Calculated properties

Q: What does r2SCAN give for half-Heusler ZrCoBi?
A: The V/N is 19.7 Å³/atom.

Task: estimate the GFN1-xTB (tight binding) result for W2S3Se (P3m1) (at 4.5 GPa).
Answer: V/N 16.4 Å³/atom

Q: What does PBE give for hcp Cu (P6₃/mmc) ((0001)-plane biaxial strain: +1%)?
A: The V/N is 12.0 Å³/atom.
As measured, unstrained Cu (Fm-3m) has a volume of 11.81 Å³/atom (diffraction).

Q: What does PW91 give for WTiCAl (R3m)?
A: The V/N is 13.8 Å³/atom.

Q: What does PBEsol give for YAlO₃ (R3̄c) (uniaxial strain ∥ [0001]: +1%)?
A: The V/N is 10.1 Å³/atom.
In experiments on unstrained YAlO3 (P63/mmc), the volume is 12.34 Å³/atom (diffraction).

Q: What does PET-MAD-S 1.6 (machine-learned potential) give for ZnIn (Pm-3m)?
A: The V/N is 20.2 Å³/atom.

Q: What does r2SCAN give for Zr₂MoRu₃Si₃ (Amm2) (uniaxial strain ∥ [100]: +1%)?
A: The V/N is 15.2 Å³/atom.

Q: What does PBEsol give for Y2Mn2O7 (Fd-3m)?
A: The V/N is 10.9 Å³/atom.
When it is measured, the volume is 11.03 Å³/atom (diffraction).

Q: What does PBEsol give for W₄TaN₅ (I4/m) (P = 3 GPa)?
A: The V/N is 10.3 Å³/atom.

Task: estimate the PBEsol result for Ba₃ZrHf₂O₉ (P4/mmm).
Answer: V/N 14.4 Å³/atom

Q: What does SevenNet-l3i5 (machine-learned potential) give for CuInSe2 (Pmn21) (+1% biaxial strain in the (010) plane)?
A: The V/N is 25.9 Å³/atom.
Measurements on unstrained CuInSe2 (I-42d) find a volume of 24.30 Å³/atom (293 K, diffraction).

Task: estimate the PBE+D3(BJ) result for wurtzite MgO (P6₃mc).
Answer: V/N 11.9 Å³/atom
In experiments on MgO (Fm-3m), the volume is 9.34 Å³/atom (296 K, diffraction).

Q: What does PBE give for TiCoAgAl (P4mm) ((001)-plane biaxial strain: -3.6%)?
A: The V/N is 14.3 Å³/atom.

Q: What does PBE give for CuPt-ordered Ga₀.₅Al₀.₅As (R3m) (P = 0.5 GPa)?
A: The V/N is 23.5 Å³/atom.

Q: What does GFN1-xTB (tight binding) give for In2PAs (Pmm2) (+4.5% biaxial strain in the (001) plane)?
A: The V/N is 28.0 Å³/atom.

Task: estimate the PET-MAD-S 1.6 (machine-learned potential) result for ordered Mg₀.₅Cd₀.₅Ge₀.₅Si₀.₅O₃ (R3).
Answer: V/N 10.0 Å³/atom

Task: estimate the PET-OMAD-S (machine-learned potential) result for ordered Hf₀.₅Zr₀.₅N (P6̄m2).
Answer: V/N 11.5 Å³/atom

Q: What does GFN1-xTB (tight binding) give for MoSeS (C2/m) ((100)-plane biaxial strain: -2%) (remark: doubtful: it relaxed to a cell whose proportions differ from the given one's by over 8%)?
A: The V/N is 18.4 Å³/atom.

Task: estimate the PBEsol result for ordered SnS₁.₂₅Se₀.₇₅ (Cm) ((001)-plane biaxial strain: -0.8%).
Answer: V/N 24.0 Å³/atom

Q: What does MACE-MPA-0 (machine-learned potential) give for VTi₃Si₄ (Pmmm) ((001)-plane biaxial strain: -0.5%)?
A: The V/N is 14.0 Å³/atom.

Task: estimate the PBE result for LaRu₃Si₂ (P6/mmm) ((0001)-plane biaxial strain: +1.5%).
Answer: V/N 17.1 Å³/atom
Experiment gives unstrained LaRu3Si2 (P63/m) a volume of 16.55 Å³/atom (diffraction).

Q: What does LAK give for CoPtAl (F4̄3m)?
A: The V/N is 16.7 Å³/atom.

Task: estimate the SevenNet-l3i5 (machine-learned potential) result for ZrSi₂O₆ (C222).
Answer: V/N 17.6 Å³/atom

Task: estimate the LDA result for Fe3Ga (I4/mmm) (remark: not the ground state).
Answer: V/N 10.7 Å³/atom
When Fe3Ga (Pm-3m) is measured, the volume is 12.67 Å³/atom (diffraction).

Task: estimate the SevenNet-l3i5 (machine-learned potential) result for ordered LuIn₀.₅Ga₀.₅O₃ (P3̄m1).
Answer: V/N 13.7 Å³/atom

Q: What does r2SCAN give for wurtzite InN (P63mc)?
A: The V/N is 15.6 Å³/atom.
In experiments on InN (P63mc), the volume is 15.39 Å³/atom (diffraction).

Task: estimate the SevenNet-0 (machine-learned potential) result for ordered Mg₀.₂Zn₀.₈O (R3m) ((0001)-plane biaxial strain: +1%).
Answer: V/N 12.5 Å³/atom

Q: What does r2SCAN give for RuGe₂ (Cmce) ((001)-plane biaxial strain: +1%)?
A: The V/N is 16.3 Å³/atom.

Task: estimate the PBE result for ordered Ge₀.₇₅Sn₀.₂₅ (P4̄m2).
Answer: V/N 26.9 Å³/atom

Task: estimate the r2SCAN result for Sn₄GeSi₇ (Cm).
Answer: V/N 24.9 Å³/atom

Task: estimate the MEAM (force field) result for MoPt2-type VNi₂ (uniaxial strain ∥ [100]: +1.5%).
Answer: V/N 12.2 Å³/atom
Measurements on unstrained VNi2 (Immm) find a volume of 11.57 Å³/atom (diffraction).

Q: What does PBE give for GeTeO4 (Cmmm) (at 15 GPa)?
A: The V/N is 11.6 Å³/atom.